## PtSn₂V₂Se₁₀ in Cm, no. 8, sheet, layer count 2
HSE06 results
remark: not the ground state
calculated energy gap: 0.0 eV

## HfPt2Au, (110) film, about 12 Å thick
r2SCAN results
calculated energy gap: 0.0 eV

## TaSeTe in P3m1, sheet, 2 layers
HSE06+D3(BJ) results
calculated energy gap: 0.0 eV

## Ta₄Se₇S in Cm, no. 8
MS-PBEl results
calculated energy gap: 0.0 eV

## SrCaTe₄ in P4/nbm, no. 125, (100) slab, 6.8 Å slab
sX-LDA results
calculated energy gap: 1.6 eV

## RhTeS₂ in R3̄m, no. 166
BEEF-vdW results
calculated energy gap: 0.0 eV

## AsSeBr in P2₁/m, no. 11
HSE06+D3 results
calculated energy gap: 1.6 eV

## SnHfSe3 in P21/m
N12-SX results
calculated energy gap: 0.4 eV

## wurtzite CdTe
HSE06 results
calculated energy gap: 1.6 eV
experiment: CdTe (P63mc): band gap = 1.47 eV (film, UV-Vis absorption)

## ilmenite-type NaMnCl₃
HSE06 results
calculated energy gap: 5.2 eV

## IrRhGe₄ in I4₁/amd, no. 141
HSE03+SOC results
calculated energy gap: 0.0 eV

## PtPd₃Cu₃ in R3̄, no. 148, (101̄1) slab, 11.0 Å slab
HSE06 results
calculated energy gap: 0.0 eV